MgGeO3 [C2/m] (-1% biaxial strain in the (001) plane) was studied in rigid-ion Morse (force field), where its volume equals 10.9 Å³/atom. Experiment gives unstrained MgGeO3 (C2/c) a volume of 10.88 Å³/atom (293 K, diffraction).
LaFeNi4 [#187] was studied in MACE-MPA-0 (machine-learned potential), where its volume equals 14.7 Å³/atom.
Ge2C [P3m1] was studied in GFN1-xTB (tight binding), where its volume equals 16.3 Å³/atom.
t-ZrO2 (-1.6% equibiaxial strain in (001)) was studied in MACE-MPA-0 (machine-learned potential), where its volume equals 11.5 Å³/atom. Experiment gives unstrained ZrO2 (P42/nmc) a volume of 11.16 Å³/atom (diffraction).
Within r2SCAN, PtCu [Pm-3m] (at 12 GPa) is found to have a volume of 12.8 Å³/atom.
Within SevenNet-l3i5 (machine-learned potential), ZnGeCSe [#24] is found to have a volume of 17.6 Å³/atom.
TiCoSi [P-62m] was studied in PBEsol, where its volume equals 12.6 Å³/atom.
CdHgZnS3 [P3m1] was studied in PBEsol, where its volume equals 23.0 Å³/atom.
ordered Cd0.8Hg0.2Te [#44] was studied in LDA, where its volume equals 33.3 Å³/atom.
LiC [#194] was studied in PET-OMat-S (machine-learned potential), where its volume equals 11.4 Å³/atom. In the lab, LiC (Immm) shows a volume of 11.99 Å³/atom (diffraction).
Cd2PCl [#166] was studied in PET-OMat-S (machine-learned potential), where its volume equals 23.2 Å³/atom.
Within PBEsol, Ti3AlC2 [#194] (+1% equibiaxial strain in (0001)) is found to have a volume of 12.6 Å³/atom.